DFT results

WMoN2 (No. 25), +3% shear strain between [001] and [100]
functional: DFT (PBEsol)
average nearest-neighbor distance: 2.155 Å
minimum distance from W to its nearest neighbors: 2.145 Å
d_max from W to its first coordination shell: 2.191 Å

Pb3Mo2O7 (No. 139)
functional: LAK
theoretical E_gap: 0.0 eV

RuCu4 (No. 166)
functional: PET-OMat-S (machine-learned potential)
remark: without LO-TO splitting
highest phonon wavenumber at q = 0 (without LO–TO splitting): 240 cm^-1

hcp Cd (P63/mmc), +2.25% uniaxial strain along [11-20]
functional: DFT (PBEsol)
mean atomic volume: 21 Å3/atom
measured: unstrained Cd (P63/mmc): volume 21.59 Å³/atom (diffraction)